DFT results

At the LDA level, an Al-for-Zn substitution (AlZn) (next to 1 Se and 3 Te) in trigonal MgZn3Se2Te2 (P3m1, #156) (substitution level 1/12) shows a computed widest DOS gap near the Fermi level E_F of 0.600 eV and a computed E_gap (HOMO-LUMO) of 0.000 eV. At the GGA-PBEsol level, a Ba-for-Rb substitution (BaRb) in rhombohedral RbTlS (R3m, #160) (substitution level 1/12) (remark: doubtful: the moment doesn't fit the electron count, so bands are partly filled on this k-mesh) shows a computed widest DOS gap near the Fermi level E_F of 1.464 eV and a computed E_gap (HOMO-LUMO) of 0.000 eV. According to HSE06, a Zr-for-Pb substitution (ZrPb) in α-lead(II) oxide (P4/nmm, #129) (substitution level 1/16) has a computed widest DOS gap near the Fermi level E_F of 1.841 eV and a computed E_gap (HOMO-LUMO) of 0.000 eV. Experimentally, undoped PbO (α-PbO litharge, tetragonal, P4/nmm) has a band gap of 1.92 eV. According to LDA, Mg7PTe8 (Fmm2) (close pair) has a computed widest DOS gap near the Fermi level E_F of 0.762 eV and a computed E_gap (HOMO-LUMO) of 0.762 eV. At the HSE06 level, a W-for-Ti substitution (WTi) in pyrochlore lutetium titanate (substitution level 1/8) shows a computed widest DOS gap near the Fermi level E_F of 2.465 eV, a computed E_gap (HOMO-LUMO) of 1.185 eV and a cell spin magnetic moment of 2 Bohr magnetons. At the r²SCAN level, a S-for-O substitution (SO) (3-fold site) in monoclinic RbLiZnO2 (C2/m, #12) (x_S = 12.5%) shows a computed widest DOS gap near the Fermi level E_F of 2.808 eV and a computed E_gap (HOMO-LUMO) of 2.808 eV. At the rev-vdW-DF2 level, trigonal ordered InSe0.5S0.5 (P3m1, #156) shows a computed widest DOS gap near the Fermi level E_F of 0.417 eV and a computed E_gap (HOMO-LUMO) of 0.417 eV. At the DD-RSH-CAM level, triclinic In4Al3P2As5 (P1, #1) shows a computed widest DOS gap near the Fermi level E_F of 1.437 eV and a computed E_gap (HOMO-LUMO) of 1.437 eV. According to HSE06, a neutral interstitial O atom (O_i) in monoclinic NaSeAsS (Cc, #9) (32-atom supercell) has a computed widest DOS gap near the Fermi level E_F of 1.671 eV and a computed E_gap (HOMO-LUMO) of 1.671 eV. At the DD-RSH-CAM level, monoclinic MgCd2ZnO4 (P2/m, #10) shows a computed widest DOS gap near the Fermi level E_F of 3.024 eV and a computed E_gap (HOMO-LUMO) of 3.024 eV. At the HSE06 level, a neutral Be-site vacancy (VBe) (next to 4 Te) in monoclinic Be2Zn4SeTe5 (Cm, #8) (36-atom supercell) shows a computed widest DOS gap near the Fermi level E_F of 2.201 eV and a computed E_gap (HOMO-LUMO) of 0.000 eV. According to GGA-PBEsol, a neutral Sr antisite on the Al site (SrAl) in orthorhombic strontium thioaluminate (Cccm, #66) (28-atom supercell) has a computed widest DOS gap near the Fermi level E_F of 2.296 eV and a computed E_gap (HOMO-LUMO) of 0.000 eV. According to LDA, a S-for-Br substitution (SBr) (site 1 of 2) in rhombohedral Na2PbMnBr6 (R3, #146) (substitution level 1/18) has a computed widest DOS gap near the Fermi level E_F of 1.165 eV and a computed E_gap (HOMO-LUMO) of 0.192 eV. At the r²SCAN+D3(BJ)-ATM level, m-gallium telluride shows a computed widest DOS gap near the Fermi level E_F of 1.411 eV and a computed E_gap (HOMO-LUMO) of 1.411 eV. Experimentally, it has a band gap of 1.66 eV (monoclinic layered, photoluminescence). At the PBEsol+SOC level, trigonal SrBi2O6 (P-31m, #162) shows a computed widest DOS gap near the Fermi level E_F of 1.454 eV and a computed E_gap (HOMO-LUMO) of 1.454 eV. Experiment gives it an optical gap of 2.0 eV (diffuse reflectance). At the r²SCAN level, a Ti-for-Cd substitution (TiCd) in tetragonal cadmium indate (I4_1/amd, #141) (substitution level 1/4) shows a computed widest DOS gap near the Fermi level E_F of 1.564 eV and a computed E_gap (HOMO-LUMO) of 0.000 eV. At the HISS level, a neutral N-on-P antisite in B3N2P (C222) (24-atom cell) shows a computed widest DOS gap near the Fermi level E_F of 3.581 eV and a computed E_gap (HOMO-LUMO) of 3.581 eV. At the HSE06 level, RbKS (Pnma) shows a computed widest DOS gap near the Fermi level E_F of 3.295 eV and a computed E_gap (HOMO-LUMO) of 3.295 eV. According to r²SCAN+D3(BJ), a Ca-for-Bi substitution (CaBi) in rhombohedral bismuth selenide (R-3m, #166) (substitution level 1/14) has a computed widest DOS gap near the Fermi level E_F of 0.888 eV and a computed E_gap (HOMO-LUMO) of 0.000 eV. Experiment gives undoped Bi2Se3 (tetradymite, R-3m) a band gap of 0.27 eV (298 K). At the HSE06 level, a Sc-for-Sn substitution (ScSn) in tetragonal Sn6SiO8 (I-4m2, #119) (substitution level 1/12) shows a computed widest DOS gap near the Fermi level E_F of 1.730 eV and a computed E_gap (HOMO-LUMO) of 0.000 eV. According to PBE0, rhombohedral Ba3NiO4 (R-3c, #167) has a computed widest DOS gap near the Fermi level E_F of 4.319 eV, a computed E_gap (HOMO-LUMO) of 4.319 eV and a maximum atom-resolved spin moment of 1.510 Bohr magnetons. According to MS1, a Se-for-Br substitution (SeBr) in rhombohedral KSrBr3 (R-3, #148) (x_Se = 16.7%) has a computed widest DOS gap near the Fermi level E_F of 3.419 eV and a computed E_gap (HOMO-LUMO) of 1.117 eV. According to r²SCAN+rVV10, trigonal SnSSe (P3m1, #156) has a computed widest DOS gap near the Fermi level E_F of 0.754 eV and a computed E_gap (HOMO-LUMO) of 0.754 eV. Experimentally, SnSSe (alloy, P-3m1) has a band gap of 1.59 eV (nanostructure, diffuse reflectance). At the WC level, rhombohedral Ba2BiTaO6 shows a computed widest DOS gap near the Fermi level E_F of 2.455 eV and a computed E_gap (HOMO-LUMO) of 2.455 eV. Experimentally, Ba2BiTaO6 (R-3) has a band gap of 3.2 eV (film, 40 nm, optical absorption). At the vdW-DF2 level, trigonal GaAl2PAs2 (P3m1, #156) shows a computed widest DOS gap near the Fermi level E_F of 1.032 eV and a computed E_gap (HOMO-LUMO) of 1.032 eV. According to r²SCAN+D3(BJ), a Li-for-Cu substitution (LiCu) in monoclinic KH3Cu2S2O10 (C2/m, #12) (substitution level 1/4) has a computed widest DOS gap near the Fermi level E_F of 3.714 eV and a computed E_gap (HOMO-LUMO) of 0.040 eV. According to HSE06, an O-for-As substitution (OAs) in cubic IrAsTe (P2_13, #198) (substitution level 1/8) has a computed widest DOS gap near the Fermi level E_F of 0.420 eV and a computed E_gap (HOMO-LUMO) of 0.000 eV. According to DD-r²SCANH, a P-for-C substitution (PC) in monoclinic PbCO2Cl (C2/m, #12) (substitution level 1/8) (remark: doubtful: the cell's symmetry or starting geometry may have kept it from a lower structure) has a computed widest DOS gap near the Fermi level E_F of 2.867 eV, a computed E_gap (HOMO-LUMO) of 2.867 eV and a maximum atom-resolved spin moment of 0.093 Bohr magnetons. According to WC, a neutral Zn-site vacancy (VZn) (site 2 of 2) in trigonal MgCdZn6O8 (P3m1, #156) (32-atom supercell) has a computed widest DOS gap near the Fermi level E_F of 0.857 eV and a computed E_gap (HOMO-LUMO) of 0.000 eV. According to HSE06, monoclinic MgZn5SSe5 (Pm, #6) has a computed widest DOS gap near the Fermi level E_F of 2.689 eV and a computed E_gap (HOMO-LUMO) of 2.689 eV. At the r²SCANh level, a B-for-C substitution (BC) (6-fold site) in orthorhombic CsC (Pnma, #62) (substitution level 1/16) (remark: doubtful: the cell isn't fully relaxed) shows a computed widest DOS gap near the Fermi level E_F of 2.055 eV, a computed E_gap (HOMO-LUMO) of 2.055 eV, a cell spin magnetic moment of 1 Bohr magnetons and a maximum atom-resolved spin moment of 0.171 Bohr magnetons. According to LDA, trigonal In2Al4P5As (P3m1, #156) has a computed widest DOS gap near the Fermi level E_F of 1.264 eV and a computed E_gap (HOMO-LUMO) of 1.264 eV.